Calculated properties

rock-salt EuTe
functional: vdW-DF2
compression modulus: 31 GPa
measured: bulk modulus = 40 GPa (high-pressure compression)

orthorhombic CsPbBr3
functional: r²SCAN+rVV10
compression modulus: 19 GPa
measured: bulk modulus = 15 GPa (orange 3D perovskite, single crystal, high-pressure single-crystal XRD)

Fe2P (P-62m)
functional: vdW-DF3-opt2
compression modulus: 219 GPa
measured: bulk modulus = 165 GPa (powder)

rock-salt RbBr (Fm-3m, No. 225)
functional: PET-OMat, Reuss's bound at 300 K, on a structure that the potential relaxed and DFT didn't
compression modulus: 10 GPa
measured: bulk modulus = 13.7 GPa (295 K, average of room-temperature measurements in Landolt-Börnstein)

Mg3Al2Si3O12 (Ia-3d, No. 230)
functional: LDA
compression modulus: 178 GPa
measured: bulk modulus = 177 GPa (298 K, adiabatic)

matlockite-type SrClF
functional: HSE06+D3
compression modulus: 56 GPa
measured: bulk modulus = 61 GPa

goslarite (ZnSO4·7H2O)
functional: PBE+D3
compression modulus: 29 GPa

bismuthinite (Bi2S3) (Pnma, No. 62)
functional: optB86b-vdW, Reuss's bound, as under hydrostatic pressure
compression modulus: 36 GPa
measured: bulk modulus = 36.6 GPa (pressure-volume equation of state)